## Se$_4$TeY$_5$ (space group C2/m)
r2SCAN+rVV10 results
net spin moment: 0.00 Bohr magnetons per atom

## As$_2$Rb$_2$Si (space group Ibam)
r2SCAN+rVV10 results
density ρ: 3.65 g/cc
energy above the lowest-energy combination of other phases: -93 meV atom⁻¹
cohesion energy: 3.10 eV/atom

## LaS$_3$Sb (space group P2$_1$2$_1$2$_1$)
r²SCAN results
electronic part of the relative permittivity at the r²SCAN level: 8.47

## Ba2ZnSn3 (space group Fmmm)
r²SCAN results
density ρ: 5.74 g/cc
energy above the lowest-energy combination of other phases: 27 meV atom⁻¹
cohesion energy: 3.20 eV/atom
total DOS at the Fermi energy: 0.45 per eV per atom

## hexagonal BaFeO$_3$
r2SCAN+rVV10 results
B$_0$: 149 GPa
experimental value: BaFeO3 (Pm-3m): bulk modulus = 120 GPa (powder X-ray diffraction in a diamond-anvil cell to 50 GPa)

## HfReSi (space group P$\bar{6}$2m)
r²SCAN results
formation energy per atom: -0.85 eV/atom

## LiCrGeO4 (space group Imma)
r2SCAN+U+rVV10 results
formation energy per atom: -2.24 eV/atom

## W2O5 (space group P2/m)
r2SCAN+U+rVV10 results
B$_0$: 218 GPa

## (01$\bar{1}$1) AlH$_2$Sc$_2$ surface (space group P$\bar{3}$m1)
r²SCAN results
specific surface energy: 0.98 J/m^2

## Ce3CuSi2 (space group Pnma)
r²SCAN results
formation energy per atom: -0.57 eV/atom

## AsCu$_3$Se$_4$ (space group P$\bar{4}$3m)
r²SCAN results
cell volume per atom: 21.4 Å³ per atom

## (100) Ba$_2$O surface (space group P4/nmm)
r²SCAN results
specific surface energy: 0.29 J/m^2

## (120) Co$_6$Ge$_2$Si surface (space group Amm2)
r²SCAN results
WF: 4.40 eV

## (10$\bar{1}$1) MgP$_2$Zn$_2$ surface (space group P$\bar{3}$m1)
r2SCAN+rVV10 results
ionization potential (IP): 4.37 eV

## FeAl (space group P4/mmm)
r²SCAN results
B$_0$: 110 GPa
experimental value: FeAl (Pm-3m): bulk modulus = 138 GPa (298 K, isothermal)

## (100) spinel magnesium chromite surface
r2SCAN+U results
remark: may be polar
specific surface energy: 2.05 J/m^2

## chalcopyrite zinc silicon phosphide (space group I$\bar{4}$2d)
r2SCAN+rVV10 results
formation energy per atom: -0.40 eV/atom
experimental value: formation enthalpy = -123.9 kJ/mol

## Ge$_4$S$_3$Se (space group P$\bar{1}$), Ga substitutional on Ge (Ga$_{\mathrm{Ge}}$)
the study of a defect (r2SCAN+rVV10, along one configuration coordinate) results
defect Huang-Rhys factor S: 10.9
width of the acceptor-related luminescence band at room temperature: 0.31 eV

## Ca24Co5RhO36 (space group P-3)
r2SCAN+U results
cell volume per atom: 12.2 Å³ per atom

## (221) SnZn$_2$Zr surface (space group P4/mmm)
r²SCAN results
WF: 4.12 eV

## Bi7Al16TaSe32 (space group I4)
HSEsol results
calculated band-gap energy: 1.80 eV

## HfLi$_2$N$_2$ (space group P$\bar{3}$m1)
r2SCANh results
net spin moment: 0.00 Bohr magnetons per atom

## Ga$_2$GeS (space group I$\bar{4}$2d)
r²SCAN results
m$_h$* along the heaviest direction: 0.78 m_e
splitting between the top two valence bands at the VBM: 0.10 eV
minimum energy spacing between the highest and second-highest valence bands near the band edge: 0.01 eV
abs(E$_v$↑ − E$_v$↓): 0.00 eV

## ZnErCsSe3 (space group #63)
the study of doping limits (r2SCAN, against HSE06's band edges) results
n-type doping limit below the conduction band minimum: 0.62 eV
p-type dopability limit above the valence band edge: -0.29 eV